Computed values

With r2SCAN, we obtain for LiFeNO4 (space group P212121, #19) a largest atomic spin magnetic moment of 3.620 Bohr magnetons. Calculations on monoclinic CuF2 (space group P21/c, #14) with PBE (remark: not the ground state) yield a largest atomic spin magnetic moment of 0.731 Bohr magnetons. In experiments on it, the ordered moment is 0.75 μB (monoclinic distorted rutile, for Cu, neutron powder diffraction). With PBEsol, we obtain for Ni3SeO6 (space group R3, #146) (remark: not the ground state) a largest atomic spin magnetic moment of 1.540 Bohr magnetons. With optB86b-vdW, we obtain for rhombohedral Cr2Se3 (space group R-3) (+2.4% biaxial strain in the (0001) plane) a largest atomic spin magnetic moment of 3.025 Bohr magnetons. In the lab, unstrained Cr2Se3 (R-3) shows an ordered moment of 2.6 μB (for Cr, 6.5 K, quoted from the magnetic structure study of Adachi et al.). Calculations on Ba2Sc2CoO6 (space group Fmmm, #69) with PBE+U yield a largest atomic spin magnetic moment of 2.700 Bohr magnetons. Calculations on K2MnHgF6 (space group I4/mmm, #139) with r2SCAN yield a largest atomic spin magnetic moment of 4.520 Bohr magnetons. Calculations on Bi2MnAlO6 (space group Amm2) with r2SCAN yield a largest atomic spin magnetic moment of 3.740 Bohr magnetons. With rev-vdW-DF2, we obtain for La2FeAlO6 (space group Pmmm, #47) (remark: doubtful) a largest atomic spin magnetic moment of 1.831 Bohr magnetons.